- Ni₂TeO₆ (space group P-31m, No. 162): r²SCAN+rVV10 volume per atom 9.6 Å³/atom
- Na₂AgPb (space group Cmcm, No. 63): r²SCAN volume per atom 26.3 Å³/atom
- SrPd2Ge (space group R-3m): r²SCAN volume per atom 19.5 Å³/atom
- NbBe₄C₃ (space group R-3m, No. 166): r²SCAN volume per atom 7.9 Å³/atom
- YCo₂RhSi₂ (space group Imma, No. 74): r²SCAN volume per atom 14.1 Å³/atom
- LiTiVO₄ (space group Pmc2₁, No. 26): r²SCAN volume per atom 10.1 Å³/atom
- CsCoF₃ (space group R-3m, No. 166): r²SCAN+U volume per atom 16.7 Å³/atom [experimental value: volume = 16.69 Å³/atom (diffraction)]
- LaAuSn (space group P6₃mc, No. 186): r²SCAN volume per atom 27.4 Å³/atom
- ThMnCoGa₂ (space group Imm2, No. 44): r²SCAN volume per atom 18.2 Å³/atom
- Ti₃RuC₃ (space group P4/mmm, No. 123): r²SCAN volume per atom 11.0 Å³/atom
- SeS (space group C2): r²SCAN volume per atom 28.3 Å³/atom
- Fe3Ga (space group Pm-3n): GGA-PBE volume per atom 12.2 Å³/atom [experimental value: Fe3Ga (Pm-3m): volume = 12.45 Å³/atom (diffraction)]